compound, space group, system, functional, remark, result, measured
monoclinic TeAsBr, "C2/m, #12", cell parameters taken from TeAsI, DFT (LDA), -, computed direct band gap 0.724 eV, -
orthorhombic Zr3NiO, "Cmcm, #63", +1.5% (010) biaxial strain, MACE-MPA-0 (machine-learned potential), -, strain energy Es 4.425 meV per atom; average in-plane stress (σxx + σyy)/2 (tensile > 0) 2.721 GPa, -
orthorhombic CsGaTe2, "Ama2, #40", applied [100]–[001] shear of +0.75%, hybrid DFT (HSE06), -, computed Eg 2.29 eV, -
hexagonal La2O3, -, -, PET-MAD-S 1.6 (machine-learned potential), -, average volume per atom 16.3 A^3/atom, La2O3 (Ia-3): volume = 18.62 Å³/atom (diffraction)
tetragonal ordered PtSe0.5S0.5, "P4/mmm, #123", -, DFT (LDA), doubtful: it includes the strain energy of another functional's geometry, E_form -0.04 eV atom⁻¹, -
orthorhombic Nd5Co2In4, "Pbam, #55", -, DFT (PBE), -, average volume per atom 25.5 A^3/atom, -
MnFe5Ga4, P4/mmm, -, PBEsol+DMFT, -, largest screened d-shell local moment in the paramagnetic phase 2.222 μ_B; largest instantaneous d-shell moment m_inst 2.769 μ_B, -
rhombohedral In6WO12, "R-3, #148", +3.6% uniaxial deformation along [0001], DFT (r2SCAN), -, "directionally averaged hole effective mass (harmonic mean) 7.002 m_0; strain energy Es 8.969 meV per atom; uniaxial stress (+ tensile, − compressive) 6.400 GPa", -
Pd4Ni, I4/mmm, -, PET-OMat-S (machine-learned potential), -, average volume per atom 14.5 A^3/atom, -
tetragonal Nb8Ru, "I4/mmm, #139", -0.5% uniaxial deformation along [100], DFT (r2SCAN), -, lattice parameter c 3.274 Å; theoretical density 8.981 g/cc; average nearest-neighbor distance 2.794 Å; min. Nb–1NN distance 2.781 Å; maximum first-shell Nb–neighbour separation r_max 3.305 Å; avg. transverse strain εT 0.170 %, -
HfTiNi2Si2, R3m, -, DFT (LDA), -, directionally averaged hole effective mass (harmonic mean) 0.945 m_0, -
orthorhombic CsPbBr3, Pnma, -2% uniaxial strain along [001], DFT (PBEsol), -, average volume per atom 36.3 A^3/atom, unstrained CsPbBr3 (Pnma): volume = 39.83 Å³/atom (diffraction)
C12H14Cl4N4O2Pt, P-1, at 4.5 GPa, GLLB-SC, -, computed Eg 3.13 eV, -
monoclinic TaB2F8, "C2/m, #12", -, r2SCAN+D3(BJ), -, average Ta-site bond length (6 nearest neighbors) 2.206 Å, -
rhombohedral PbZrO3, "R-3, #148", -, N12-SX, -, computed Eg 4.05 eV, -
tetragonal V5CuOs4, "P4/mmm, #123", -, PET-OMat-S (machine-learned potential), without LO-TO splitting, top zone-centre optical mode 280 cm-1, -